Calculated properties

When BiSi2O4 in P-1 is calculated with r2SCAN+rVV10, the volume is 18 Å³ per atom.
We ran r2SCAN+rVV10 on Cu2TiS3 in Cc (no spin) and found that its volume is 18 Å³ per atom.
When PdAsS in P213 is calculated with r2SCAN meta-GGA, the volume is 18 Å³ per atom. Measurements on PdAsS (P213) find a volume of 17.56 Å³/atom (diffraction).
When orthorhombic copper cobalt indium oxide CuCoInO4 in Imma, #74 is calculated with r2SCAN+U, the volume is 11 Å³ per atom.
When monoclinic TaAgSb2S6 in P21, #4 is calculated with r2SCAN+rVV10, the volume is 23 Å³ per atom.
We ran r2SCAN meta-GGA on monoclinic CoSrSb2S5 in P21/c, #14 and found that its volume is 25 Å³ per atom.
When orthorhombic SeF4 in P212121, #19 (without spin polarization) is calculated with r2SCAN+U+rVV10, the volume is 15 Å³ per atom.
When SbTe3 in Im-3m is calculated with r2SCAN+rVV10, the volume is 31 Å³ per atom.
We ran r2SCAN meta-GGA on Nb5Si2 in P42/nmc and found that its volume is 17 Å³ per atom.
When rhombohedral copper titanium molybdenum oxide CuTi2MoO6 in R3, #146 is calculated with r2SCAN+U, the volume is 11 Å³ per atom.
We ran r2SCAN+U on LiAlMo4O8 in P63mc and found that its volume is 11 Å³ per atom.
When monoclinic lanthanum scandium carbide LaScC2 in P21/m, #11 is calculated with r2SCAN+rVV10, the volume is 20 Å³ per atom.
We ran r2SCAN meta-GGA on orthorhombic HfSn3 intermetallic in Pmma, #51 and found that its volume is 27 Å³ per atom.
When orthorhombic GeReO4 in Cmmm, #65 is calculated with r2SCAN meta-GGA, the volume is 10 Å³ per atom.
We ran r2SCAN meta-GGA on monoclinic cesium silver hafnium fluoride Cs2Ag3HfF12 in C2, #5 and found that its volume is 19 Å³ per atom.
We ran r2SCAN meta-GGA on triclinic platinum aluminum niobium oxide PtAlNbO6 in P1, #1 and found that its volume is 10 Å³ per atom.
When hexagonal lanthanum nickel boride LaNiB in P63/mmc, #194 is calculated with r2SCAN meta-GGA, the volume is 17 Å³ per atom.
When tetragonal TiCrCaSrO6 in P42/n, #86 is calculated with r2SCAN+U, the volume is 11 Å³ per atom.
When monoclinic lanthanum zinc nickel sulfide La2ZnNiS5 in P21, #4 is calculated with r2SCAN+rVV10, the volume is 21 Å³ per atom.
When triclinic titanium niobium oxide TiNb2O5 in P-1, #2 is calculated with r2SCAN+U, the volume is 12 Å³ per atom.
We ran r2SCAN meta-GGA on NdInVN3 in P4/nmm and found that its volume is 14 Å³ per atom.
We ran r2SCAN+U on Sr2Ti2AsF5 in R-3m and found that its volume is 17 Å³ per atom.
When orthorhombic niobium fluoride NbF in Pmmn, #59 is calculated with r2SCAN meta-GGA, the volume is 16 Å³ per atom.
We ran r2SCAN meta-GGA on hexagonal AlInSe2S in P61, #169 and found that its volume is 26 Å³ per atom.
When monoclinic ScMgSbO5 in Cc, #9 is calculated with r2SCAN+rVV10, the volume is 12 Å³ per atom.
When trigonal tantalum boride Ta4B27 in P-3m1, #164 (without spin polarization) is calculated with r2SCAN meta-GGA, the volume is 8 Å³ per atom.
When monoclinic CdCuSi3As5 in Cc, #9 is calculated with r2SCAN+rVV10, the volume is 22 Å³ per atom.
We ran r2SCAN+rVV10 on triclinic TiSiOF6 in P1, #1 and found that its volume is 13 Å³ per atom.
We ran r2SCAN meta-GGA on MgF2 in Pbcn and found that its volume is 11 Å³ per atom. In the lab, MgF2 (P42/mnm) shows a volume of 10.87 Å³/atom (diffraction).
We ran r2SCAN+rVV10 on monoclinic Bi2SiS5 in P21/c, #14 and found that its volume is 26 Å³ per atom.
When monoclinic iron chromium oxide Fe2Cr2O9 in C2/m, #12 is calculated with r2SCAN+U+rVV10, the volume is 15 Å³ per atom.
We ran r2SCAN meta-GGA on hexagonal scandium cobalt beryllium boride ScCo2BeB2 in P6/mmm, #191 and found that its volume is 10 Å³ per atom.